[DFT-LDA] δ-TiH2 (Fm-3m): volume = 7 Å³/atom [observed: volume = 7.42 Å³/atom (diffraction)]
[HSE06 hybrid DFT] c-boron nitride, pressure: 4 GPa: calculated band gap = 6.0 eV [observed: BN (cubic, F-43m) at ambient pressure: band gap = 6.1 eV (single crystal, indirect, absorption onset, reflectance and transmittance)]